Calculated properties

Task: estimate the DFT (r2SCAN) result for Co$_{4}$Pt$_{2}$Ni$_{2}$AlSi$_{3}$ (Fmm2).
Answer: average volume per atom 13.1 Å³/atom

Q: What does PET-MAD-S 1.6 (machine-learned potential) give for CdAl$_{4}$As$_{4}$S (R3m) ((0001) plane strained biaxially by +0.75%)?
A: The average volume per atom is 23.6 Å³/atom.

Task: estimate the DFT-PBEsol result for Ti$_{5}$Cr (P-1).
Answer: average volume per atom 15.6 Å³/atom

Task: estimate the hybrid DFT (HSE06) result for GeSn (Pmna).
Answer: average volume per atom 28.7 Å³/atom

Q: What does DFT-PBEsol give for ordered Cd$_{0.4}$Zn$_{0.6}$O (Cm) (uniaxial strain ε = +1.2% along [100])?
A: The average volume per atom is 13.3 Å³/atom.

Q: What does DFT (r2SCAN) give for PtRuCuAl$_{3}$ (Pmm2)?
A: The average volume per atom is 16.1 Å³/atom.

Task: estimate the DFT (r2SCAN) result for Ga$_{5}$N$_{2}$As$_{3}$ (R3m) (3 GPa).
Answer: average volume per atom 17.4 Å³/atom

Q: What does PET-MAD-S 1.6 (machine-learned potential) give for Pt$_{4}$NbV$_{3}$ (I4/mmm)?
A: The average volume per atom is 14.6 Å³/atom.

Task: estimate the DFT-PBEsol result for Cs$_{2}$PdS$_{2}$ (Immm).
Answer: average volume per atom 28.0 Å³/atom

Task: estimate the HSE12 result for TaNi$_{2}$ (Cmmm).
Answer: average volume per atom 12.8 Å³/atom
Measurements on TaNi2 (I4/mmm) find a volume of 13.23 Å³/atom (diffraction).

Task: estimate the DFT (LDA) result for CaCuB (P-6m2).
Answer: average volume per atom 15.1 Å³/atom

Q: What does DFT (r2SCAN) give for Sn$_{6}$STe$_{5}$ (P-3m1) (1 GPa)?
A: The average volume per atom is 30.3 Å³/atom.

Task: estimate the DFT (r2SCAN) result for InNbO4 (P2/c) (at 4 GPa).
Answer: average volume per atom 11.8 Å³/atom
Experiment gives InNbO4 (P2/c) at ambient pressure a volume of 11.96 Å³/atom (diffraction).

Task: estimate the optB88-vdW result for ScAgPdIn (F-43m).
Answer: average volume per atom 18.5 Å³/atom

Task: estimate the PET-OMat-S (machine-learned potential) result for RhPdO2 (R-3m) (-2% uniaxial strain along [11-20]).
Answer: average volume per atom 12.2 Å³/atom

Q: What does r2SCAN+rVV10+SOC give for MgSnZn$_{2}$Te$_{4}$ (I-4)?
A: The average volume per atom is 33.2 Å³/atom.

Task: estimate the r2SCAN+D3(BJ) result for Bi$_{2}$SeTe$_{2}$ (C2/m).
Answer: average volume per atom 33.0 Å³/atom

Task: estimate the DFT (r2SCAN) result for Ti$_{2}$CuAl (P4/mmm).
Answer: average volume per atom 14.9 Å³/atom

Task: estimate the DFT-PBEsol result for Ta$_{4}$N$_{3}$ (I4/mmm) (uniaxial strain ε = +0.8% along [001]).
Answer: average volume per atom 11.6 Å³/atom

Q: What does mBEEF give for YAlF6 (Fm-3m) (+1.5% biaxial strain in the (001) plane)?
A: The average volume per atom is 16.1 Å³/atom.

Task: estimate the DFT-PBEsol result for NbTiCN (R3m).
Answer: average volume per atom 10.2 Å³/atom

Task: estimate the DFT (LDA) result for HgCN2 (R-3m).
Answer: average volume per atom 13.5 Å³/atom
When HgCN2 (P21/c) is measured, the volume is 15.25 Å³/atom (diffraction).

Q: What does DFT-PBEsol give for ScHOSe (P21/m)?
A: The average volume per atom is 13.9 Å³/atom.

Task: estimate the HSE06+D3(BJ) result for LaIBr$_{2}$ (Cmc2$_{1}$) (uniaxial strain ε = -1% along [100]).
Answer: average volume per atom 32.5 Å³/atom

Task: estimate the rev-vdW-DF2 result for monoclinic silicon monoarsenide (1.5 GPa).
Answer: average volume per atom 21.9 Å³/atom

Task: estimate the DFT (r2SCAN) result for HgSc4As4Se (R3m).
Answer: average volume per atom 28.5 Å³/atom

Task: estimate the DFT-PBEsol result for La$_{2}$Ni$_{3}$Ge (P-6m2) ((0001) plane strained biaxially by +1%).
Answer: average volume per atom 19.6 Å³/atom

Q: What does HSE06+D3(BJ) give for Zr$_{2}$SSe$_{2}$Te (Pm) (uniaxial strain ε = +0.8% along [001])?
A: The average volume per atom is 24.8 Å³/atom.

Task: estimate the DFT (LDA) result for cinnabar CdTe (P3121).
Answer: average volume per atom 29.9 Å³/atom
In experiments on CdTe (F-43m), the volume is 34.01 Å³/atom (diffraction).

Task: estimate the DFT-PBEsol result for Cu$_{2}$ZnCdV$_{2}$O$_{8}$ (C2/m).
Answer: average volume per atom 11.5 Å³/atom

Q: What does TM give for ordered Mg$_{0.75}$Zn$_{0.25}$Te (P-43m)?
A: The average volume per atom is 31.8 Å³/atom.

Task: estimate the vdW-DF3-opt1 result for Pd5Ag (P4/mmm).
Answer: average volume per atom 15.1 Å³/atom